First-principles data

compound; space group; theory; mean atomic volume [Å³ per atom]; experimental value
TaHgCsTe4; I-4; DFT (r2SCAN); 40; -
Mo4LuNa5O16; I41/a; DFT (r2SCAN); 14; volume = 14.04 Å³/atom (diffraction)
TiPt2S6; P-3m1; r2SCAN+rVV10; 19; -
K2TaNbO6; R3m; DFT (r2SCAN); 13; -
ordered Mg0.75Zn0.25O; Cmmm; DFT (r2SCAN); 9; -
barium hydride iodide; P-6m2; r2SCAN+rVV10; 29; BaHI (P4/nmm): volume = 28.73 Å³/atom (diffraction)
NbTaN2F2; Pmm2; DFT (r2SCAN); 13; -
Li2PdSi2; I41/amd; DFT (r2SCAN); 14; -
Ga2SrTe4; I-4; hybrid DFT (HSE06); 35; Ga2SrTe4 (Cccm): volume = 32.54 Å³/atom (diffraction)
Y2LaSi; R-3m; DFT (r2SCAN); 33; -
In2HgSe2; R-3m; r2SCAN+rVV10; 31; -
Ba2ZnBi2; Ibam; DFT (PBEsol); 36; volume = 36.96 Å³/atom (200 K, diffraction)
lead(II) squarate; C2/m; r2SCAN+rVV10; 14; -
RbCuO2; Cmcm; DFT (r2SCAN); 19; volume = 19.50 Å³/atom (diffraction)
PtKRb2H3; P4/mmm; r2SCAN+rVV10; 23; -
Tl5Cs3; P4/mmm; r2SCAN+rVV10; 45; -
NaCaNbS4; Pnma; r2SCAN+rVV10; 26; -
Sn2Cs2O3; Pmmn; r2SCAN+rVV10; 25; Sn2Cs2O3 (Pnma): volume = 26.63 Å³/atom (diffraction)
TiTl2O3; Cmcm; DFT (r2SCAN); 17; -
LuScIr2; Fm-3m; DFT (r2SCAN); 18; -
lithium metaborate; Pca21; DFT (r2SCAN); 7; LiBO2 (P21/c): volume = 9.26 Å³/atom (diffraction)
LuBeAlC2; P3m1; r2SCAN+rVV10; 11; -
Zr2SnH4; I4/mcm; DFT (r2SCAN); 11; -
NaBiS2; C2/c; DFT (r2SCAN); 24; -
Zr2Ca2S5; P-3m1; DFT (PBE); 23; -
Sr3Hf3O6(BO3)2; P-62m; DFT (r2SCAN); 14; -
12R-lead diiodide; R-3m; rev-vdW-DF2; 43; volume = 41.84 Å³/atom (diffraction)
LaOsH9; P-6m2; DFT (r2SCAN); 8; -
BaP3; C2/m; r2SCAN+rVV10; 24; -
Ba10N5Br4Cl; R-3m; r2SCAN+rVV10; 28; -
zinc selenite; Pnma; hybrid DFT (HSE06); 12; ZnSeO3 (Pbca): volume = 13.40 Å³/atom (diffraction)
cupric sulfide; R3m; DFT (PBEsol); 16; CuS (P63/mmc): volume = 16.96 Å³/atom (295 K, diffraction)